DFT results

C2F4 [P2_1/c], pressure: 4 GPa by vdW-DF3-opt1 => mean atomic volume 10.1 Å³/atom
In2Al3GaAs4P2 [Cm], pressure: 1 GPa by DFT-LDA => mean atomic volume 22.8 Å³/atom
LiPS [P2_1/m] by DFT-LDA => mean atomic volume 17.6 Å³/atom
InCu5Sn2 [Amm2] by GGA-PBEsol => mean atomic volume 15.8 Å³/atom
Cu3AsS4 [P-43m] by PET-OMat-S (machine-learned potential) => mean atomic volume 18.7 Å³/atom [experimental value: Cu3AsS4 (Pmn21): volume = 18.27 Å³/atom (diffraction)]
Sn2HgO2Cl2 [C2/m] by rVV10 => mean atomic volume 21.9 Å³/atom
MgLi2SiTe4 [I-42m], -2% [100] uniaxial strain by MACE-MPA-0 (machine-learned potential) => mean atomic volume 30.7 Å³/atom
YPt3P [P4mm], (001)-plane biaxial strain: -2% by PET-MAD-S 1.6 (machine-learned potential) => mean atomic volume 17.1 Å³/atom
Hf6NiGe2 [P-62m] by PET-OMat-S (machine-learned potential) => mean atomic volume 19.1 Å³/atom
ZnCd5Se6 [C2] by Stillinger-Weber (force field) => mean atomic volume 25.8 Å³/atom
CaNb2Pt2 [I4/mmm] by rVV10 => mean atomic volume 21.4 Å³/atom
Sn2AsS [R-3m], -3.6% uniaxial strain along [11-20] by HISS => mean atomic volume 23.3 Å³/atom
SrAg2SiSe4 [I-42m] by r²SCAN => mean atomic volume 25.1 Å³/atom
TaTi2Mo5 [I4/mmm] by EAM (force field) => mean atomic volume 16.2 Å³/atom
Pb2Zn2SSe3 [R3m] by HISS+SOC => mean atomic volume 28.7 Å³/atom
Cs2KZrOH5 [I4mm], -0.5% [100] uniaxial strain by r²SCAN => mean atomic volume 20.6 Å³/atom
RbCs2As [Fm-3m] by HSE => mean atomic volume 42.9 Å³/atom
TiClI3 [P6_3mc], pressure: 3 GPa by DFT-LDA => mean atomic volume 31.1 Å³/atom
Pd2Si [I4/mmm] by GGA-PBEsol => mean atomic volume 13.8 Å³/atom [experimental value: Pd2Si (P-62m): volume = 13.94 Å³/atom (diffraction)]
ordered AlP0.5As0.5 [P3m1], (0001)-plane biaxial strain: +1.2% by GGA-PBEsol => mean atomic volume 22.1 Å³/atom
Co5IrNi3 [P31m] by GGA-PBEsol => mean atomic volume 10.9 Å³/atom
La2CuGeAl6 [P4mm] by r²SCAN => mean atomic volume 20.2 Å³/atom
SbSAt [P2_1/m] by HSE03 => mean atomic volume 38.4 Å³/atom
Sb2OSSe [C2/m] by rVV10 => mean atomic volume 23.8 Å³/atom